Crystal & Symmetry & System & Method & Remark & Result & expt. \\
\hline
InSbTe$_{3}$ & Pnma & isolated sheet, 2 layers thick & HISS & - & ionisation energy 5.47 eV & - \\
Al$_{2}$Ca$_{3}$Si$_{2}$(010) surface & Immm & 11.1 Å slab & hybrid DFT (HSE06) & doubtful: it includes the strain energy of another functional's geometry & surface formation energy 0.97 J/m² & - \\
Al$_{3}$Zr$_{5}$ & I4/mcm & - & EAM (force field) & - & atomic volume 21.5 A^3/atom & - \\
Nb$_{2}$Ta$_{3}$Hf$_{2}$C$_{7}$ & R-3m & carbon-site silicon (next to 3 Nb and 3 Ta), 14.3% Si doping & hybrid DFT (HSE06) & - & density of electronic states g(E) within roughly 0.4 eV on either side of the Fermi level 0.333 states/eV per atom & - \\
hexagonal TaB$_{2}$ & - & tantalum-site hafnium, 1/8 substitution & DFT (r2SCAN) & - & density of electronic states g(E) within roughly 0.4 eV on either side of the Fermi level 0.294 states/eV per atom & - \\
CoTeS2 & R-3m & neutral Co-on-S antisite, 28-atom cell & hybrid DFT (HSE06) & - & density of electronic states g(E) within roughly 0.4 eV on either side of the Fermi level 0.219 states/eV per atom & - \\
NiCoRu$_{2}$(11-20) surface & R-3m & 3.9 Å slab & hybrid DFT (HSE06) & doubtful: it includes the strain energy of another functional's geometry & surface formation energy 2.23 J/m² & - \\
Ti$_{3}$Hf$_{3}$Ge$_{2}$Si & P-62m & - & PET-OMat-S (machine-learned potential) & - & C44 95.74 GPa; polycrystalline Poisson's ratio ν (Hill average) 0.265; longitudinal acoustic velocity (polycrystalline average) 5.161 km s⁻¹; S-wave velocity of the polycrystalline material 2.920 km s⁻¹; elastic-constant Debye temperature T$_{D}$ 371.2 K & - \\
OsCs$_{2}$Cl$_{5}$Br & I4mm & - & DFT (PBEsol) & - & ΔE$_{f}$ -1.25 eV/atom & - \\
BiAsSe & Pnma & Te substituting for As, 1 in 8 & r²SCAN+SOC & - & density of electronic states g(E) within roughly 0.4 eV on either side of the Fermi level 0.207 states/eV per atom & - \\
AuRbS$_{2}$(100) surface & P4/mbm & 15.3 Å slab & DFT (r2SCAN) & - & ionisation energy 5.51 eV & - \\
Pd$_{2}$Sc$_{3}$(100) surface & P4/mbm & 7.3 Å slab & DFT (r2SCAN) & - & density of electronic states g(E) within roughly 0.2 eV on either side of the Fermi level 1.126 states/eV per atom & - \\
NiIr$_{2}$Ca$_{2}$(100) surface & Immm & 6.5 Å slab & v2-sregTM & doubtful & density of electronic states g(E) within roughly 0.2 eV on either side of the Fermi level 0.981 states/eV per atom & - \\
Y3Ru2Au & P4/mmm & (110) surface, 9.6 Å film & DFT (r2SCAN) & - & mean nearest-neighbour distance 2.863 angstrom; slab thickness d between the centres of the outermost atoms 7.428 angstrom; shortest interatomic distance 2.725 angstrom & - \\
Pd$_{2}$K$_{4}$H$_{6}$BrCl & Imm2 & - & DFT (r2SCAN) & doubtful & hole effective mass m$_{h}$* harmonically averaged over directions 1.037 mₑ & - \\
LaCoC & P21/c & (010) surface, 9.4 Å film & HSE12s+SOC & - & density of electronic states g(E) within roughly 0.2 eV on either side of the Fermi level 0.233 states/eV per atom & - \\
LaAs5 & P21/m & - & DFT (r2SCAN) & - & unit-cell parameter a 4.907 angstrom; lattice parameter b 10.42 angstrom; lattice parameter c 6.022 angstrom & - \\
PbMgSe$_{2}$ & R3m & - & DFT (r2SCAN) & - & CBM effective mass 0.38 mₑ & - \\
MnPbMg$_{2}$O$_{6}$ & R3 & magnesium-site antimony (site 1 of 2), 1/8 substitution & DFT (r2SCAN) & doubtful: the moment doesn't fit the electron count, so bands are partly filled on this k-mesh & total spin moment m$_{s}$ of the cell 12.78 Bohr magnetons; highest spin magnetic moment among all atomic sites 2.922 Bohr magnetons & - \\
PbMgKCs & Ama2 & potassium-site barium, 1/8 substitution & MACE-MPA-0+D3(BJ) (machine-learned potential) & - & substitutional energy -0.42 eV & - \\
MgY2F8 & C2/m & (001) surface, 12.9 Å film & WC & - & ionisation energy 7.80 eV & - \\
Sn$_{3}$Ge$_{5}$Se$_{5}$Te$_{3}$ & Cm & neutral vacant selenium site (site 1 of 4), 32-atom host supercell & hybrid DFT (HSE06) & - & computed width of the largest electronic gap close to E$_{F}$ 0.706 eV; computed energy gap between occupied and unoccupied states 0.706 eV & - \\
BiSnIn(100) surface & I4mm & 7.2 Å slab & DFT (r2SCAN) & - & surface formation energy 0.21 J/m² & - \\
Ge2Sb2SeTe4 & Cm & (010) surface, 5.9 Å film & hybrid DFT (HSE06) & - & computed smallest direct gap 1.440 eV & Ge2Sb2SeTe4 (alloy, R-3m): band gap 0.59 eV (film, FTIR reflectance and ellipsometry) \\
CrB-type TiB & - & - & DFT (r2SCAN) & - & density of electronic states g(E) within roughly 0.2 eV on either side of the Fermi level 0.474 states/eV per atom; mean Fermi velocity ⟨v$_{F}$⟩ 4.186 10⁵ m/s & - \\
BaPdSnSi2 & I4mm & Au substituting for Pd, 1 in 5 & DFT (r2SCAN) & - & unit-cell parameter a 4.646 angstrom; lattice parameter c 10.54 angstrom; average distance from the impurity site to the 5 nearest atoms 2.650 angstrom; ΔV$_{atom}$/V$_{atom}$ 0.903 % & - \\
ZnGeN$_{2}$ & I-42d & neutral vacant nitrogen site, 32-site supercell, all Δμ = 0 relative to the elemental phases & hybrid DFT (HSE06) & doubtful: it includes the strain energy of another functional's geometry & formation energy 3.30 eV & - \\
BiSc$_{3}$Se$_{6}$ & P2$_{1}$/m & - & DFT (PBEsol) & - & hole effective mass m$_{h}$* harmonically averaged over directions 0.628 mₑ & - \\
Al$_{3}$PdNi$_{2}$Zr$_{3}$ & P-62m & - & DFT (r2SCAN) & - & ΔE$_{f}$ -0.71 eV/atom & - \\
FeTeO$_{3}$F(001) surface & P2$_{1}$/c & 12.3 Å slab & PET-OMat-S (machine-learned potential) & not the ground state & surface formation energy 1.19 J/m² & - \\
Bi$_{2}$CuRb$_{2}$Cs$_{3}$ & R-3m & - & DFT (PBEsol) & - & hole effective mass m$_{h}$* harmonically averaged over directions 0.958 mₑ; G$_{H}$ 6.04 GPa; polycrystalline Young's modulus (Hill) 15.77 GPa; C11 26.22 GPa; C12 10.13 GPa; C13 3.46 GPa & - \\
FeNi(100) surface & P4/nmm & 7.3 Å slab & CHGNet 0.3.0 (machine-learned potential) & - & surface formation energy 1.72 J/m² & - \\